Computed values

- ordered Sc0.5In0.5N [P3m1, No. 156], under biaxial strain of +2.4% in the (0001) plane: PBE (remark: doubtful) average electronic part of the relative permittivity 7.230, zero-frequency electronic refractive index (directional average) 2.689
- GeO2 [P6_322, No. 182]: PBE average electronic part of the relative permittivity 2.655, zero-frequency electronic refractive index (directional average) 1.629, optical anisotropy Δn (n_e − n_o) 0.012; vs experiment: GeO2 (P42/mnm): electronic permittivity = 4.4 (along c); GeO2 (hexagonal, P3121): size of the birefringence = 0.04; GeO2 (quartz, P3121): refractive index = 1.735
- ordered Ge0.5Si0.5O2 [Cmmm, No. 65], 8 GPa: PBEsol average electronic part of the relative permittivity 3.901, zero-frequency electronic refractive index (directional average) 1.975
- Na2TaNbO6 [P4/mmm, No. 123]: PBE average electronic part of the relative permittivity 5.691, zero-frequency electronic refractive index (directional average) 2.386
- GeSi2N4 [R3m, No. 160], under uniaxial strain of +3% in the [0001] direction: LDA average electronic part of the relative permittivity 6.000
- CdZnSSe [Pmm2, No. 25], under biaxial strain of +2% in the (010) plane: PBE (remark: doubtful) average electronic part of the relative permittivity 7.059, zero-frequency electronic refractive index (directional average) 2.657
- YPbPI2 [P-6m2, No. 187]: PBE+D3(BJ) (remark: doubtful) average electronic part of the relative permittivity 7.067, zero-frequency electronic refractive index (directional average) 2.658
- ordered CdS0.75Se0.25 [Pm, No. 6]: PBEsol (remark: doubtful) average electronic part of the relative permittivity 6.752, zero-frequency electronic refractive index (directional average) 2.598; vs experiment: CdS0.75Se0.25 (alloy, P63mc): refractive index = 2.32 (film, transmission)
- CdTe, 1 GPa: PBEsol (remark: doubtful) average electronic part of the relative permittivity 9.266; vs experiment: CdTe (cubic, F-43m) at ambient pressure: electronic permittivity = 7.2
- Ag2S [Cmcm, No. 63], under biaxial strain of -1.2% in the (100) plane: PBEsol (remark: doubtful) average electronic part of the relative permittivity 10.86, zero-frequency electronic refractive index (directional average) 3.296; vs experiment: unstrained Ag2S (P21/c): refractive index = 3.55 (at 589 nm, only one index listed)
- Ta2O5 [Cmmm, No. 65], 5 GPa: PBEsol average electronic part of the relative permittivity 5.450, min. optical phonon freq. at Γ (imag. as negative) -26.81 1/cm; vs experiment: Ta2O5 (phase not stated) at ambient pressure: electronic permittivity = 4.84 (from refractive index squared)
- Na2NiO2 [Immm]: PBE (remark: doubtful) average electronic part of the relative permittivity 4.821, zero-frequency electronic refractive index (directional average) 2.196
- Ga5ScN6 [P3m1], on the lattice of Ga5AlN6: r2SCAN average electronic part of the relative permittivity 5.577, zero-frequency electronic refractive index (directional average) 2.361, optical anisotropy Δn (n_e − n_o) 0.001
- NaMgAs [P4/nmm]: PBEsol (remark: doubtful) average electronic part of the relative permittivity 8.262
- YSc2In2N5 [Immm, No. 71], under biaxial strain of +1.6% in the (001) plane: PBE (remark: doubtful) average electronic part of the relative permittivity 10.47, zero-frequency electronic refractive index (directional average) 3.236
- wurtzite MgO [P6_3mc, No. 186], under biaxial strain of +2% in the (10-10) plane: PBE+D3(BJ) average electronic part of the relative permittivity 3.035; vs experiment: unstrained MgO (Fm-3m): electronic permittivity = 2.95 (table mostly at 300 K)